crystal	space group	case	method	remark	cell volume per atom [Å³ per atom]	measured
MnO	Cmc2₁	(001) plane strained biaxially by -3%	PBEsol	doubtful: it relaxed to a cell whose proportions differ from the given one's by over 8%	12	unstrained MnO (Fm-3m): volume 10.96 Å³/atom (diffraction)
MnAlF₅	Immm	(100) plane strained biaxially by +0.8%	PBEsol	-	12	unstrained MnAlF5 (Cmcm): volume 12.03 Å³/atom (diffraction)
ordered Ta₀.₅Nb₁.₅CP	P3m1	-	r2SCAN	-	14	-
Y₃H₃I₂ClBr₃	Cm	-	rVV10	-	24	-
beta-PbO₂	P4₂/mnm	-	LDA	-	14	volume 13.88 Å³/atom (diffraction)
Pb₆HfO₈	Fm-3m	-	r2SCAN	-	18	-
MnP-type PtGe	Pnma	-	r2SCAN	-	16	volume 16.14 Å³/atom (diffraction)
ordered Ta₀.₅Nb₀.₅Mo	Pm	-	PBEsol	-	16	-